Simulation summary

PBEsol gives ScInAl2O6 in Cm (keeping the InGaAl2O6 lattice) (remark: without LO-TO splitting) a top optical phonon of 772 cm⁻¹.

PET-OMat-S (machine-learned potential) predicts that Mn3PtPd2 in P4/mmm (remark: not the ground state; without LO-TO splitting) has a top optical phonon of 227 cm⁻¹.

HSE06 gives Ir3Rh3Al2 in Pmmm (remark: without LO-TO splitting) a top optical phonon of 295 cm⁻¹.

PET-OMat-S+D3(BJ) (machine-learned potential) predicts that TeAsI in C2/m (remark: without LO-TO splitting) has a top optical phonon of 213 cm⁻¹.

PET-OMat-S (machine-learned potential) predicts that Ba2CaTcO6 in I4/m (remark: without LO-TO splitting) has a top optical phonon of 750 cm⁻¹.

SevenNet-0 (machine-learned potential) predicts that PbZn2O3 in Immm (remark: without LO-TO splitting) has a top optical phonon of 476 cm⁻¹.

PBEsol predicts that InAlS3 in R3c (+2% (0001) biaxial strain, out-of-plane dimension fixed) (remark: without LO-TO splitting) has a top optical phonon of 340 cm⁻¹.

MACE-MPA-0 (machine-learned potential) predicts that Hf2Ni3Si4 in P-3m1 (remark: without LO-TO splitting) has a top optical phonon of 329 cm⁻¹.

PBEsol predicts that NaGaPH in P63mc (remark: without LO-TO splitting) has a top optical phonon of 1610 cm⁻¹.

r²SCAN+D3(BJ) gives C4H5N3Se in P-1 (at 1.5 GPa) (remark: without LO-TO splitting) a top optical phonon of 3227 cm⁻¹.

As measured, CS2 (Cmce) at ambient pressure has a highest zone-centre phonon of 1530 cm⁻¹ (ATR infrared). PBEsol+D3(BJ) predicts that carbon disulfide (CS2) in Pnma (2 GPa) (remark: without LO-TO splitting) has a top optical phonon of 1532 cm⁻¹.

EAM (force field) gives CoAgAl6 in P-6m2 (remark: without LO-TO splitting) a top optical phonon of 277 cm⁻¹.

r²SCAN gives Y3Pt2AuIn3 in P-62m (remark: without LO-TO splitting) a top optical phonon of 180 cm⁻¹.

PBEsol gives Ti2RuNi2Pt5 in P4/mmm (remark: without LO-TO splitting) a top optical phonon of 296 cm⁻¹.

HISS predicts that Ru2NiSn in P4/mmm (remark: without LO-TO splitting) has a top optical phonon of 285 cm⁻¹.

PBEsol predicts that thallium indium diselenide (TlInSe2) in I4/mcm (keeping the TlInTe2 lattice) (remark: without LO-TO splitting) has a top optical phonon of 212 cm⁻¹.

BEEF-vdW gives Ca2MnCl6 in R-3 (remark: without LO-TO splitting) a top optical phonon of 236 cm⁻¹.

rVV10 predicts that C6H16ClN in P31c (remark: without LO-TO splitting) has a top optical phonon of 3040 cm⁻¹.

r²SCAN gives CdYCu4 in F-43m (remark: without LO-TO splitting) a top optical phonon of 259 cm⁻¹.

MACE-MPA-0 (machine-learned potential) predicts that Y4SnTe4 in C2/m (remark: without LO-TO splitting) has a top optical phonon of 157 cm⁻¹.

MACE-MPA-0+D3(BJ) (machine-learned potential) predicts that LiSbS2 in Pnma (remark: without LO-TO splitting) has a top optical phonon of 414 cm⁻¹.

PBEsol gives NbMoTi6 in P4/mmm (remark: without LO-TO splitting) a top optical phonon of 280 cm⁻¹.

PET-OMat-S (machine-learned potential) gives RuAg4Cu5 in P3m1 (remark: without LO-TO splitting) a top optical phonon of 242 cm⁻¹.

PET-OMat-S (machine-learned potential) predicts that RuCo3Ag in R3m (remark: without LO-TO splitting) has a top optical phonon of 266 cm⁻¹.

r²SCAN gives 4H-germanium carbide (under uniaxial strain of -1.5% in the [0001] direction) (remark: without LO-TO splitting) a top optical phonon of 807 cm⁻¹.

PET-OMat-S (machine-learned potential) predicts that Ni5PdIn9 in P31m (remark: without LO-TO splitting) has a top optical phonon of 221 cm⁻¹.

PET-OMat-S (machine-learned potential) gives SrSiVSbO8 in P3 (remark: without LO-TO splitting) a top optical phonon of 920 cm⁻¹.

PBEsol predicts that sodium zinc arsenate (NaZnAsO4) in I-4 (remark: without LO-TO splitting) has a top optical phonon of 809 cm⁻¹.

PBEsol predicts that BaCdBiH in P4/nmm (remark: without LO-TO splitting) has a top optical phonon of 711 cm⁻¹.

MACE-MPA-0 (machine-learned potential) predicts that DyLi2Pb in Fm-3m (remark: without LO-TO splitting) has a top optical phonon of 365 cm⁻¹.

vdW-DF2 gives ScCo3B2 in P6/mmm (remark: without LO-TO splitting) a top optical phonon of 597 cm⁻¹.

SevenNet-l3i5 (machine-learned potential) gives Cd5PbS3Se3 in P3m1 (remark: without LO-TO splitting) a top optical phonon of 256 cm⁻¹.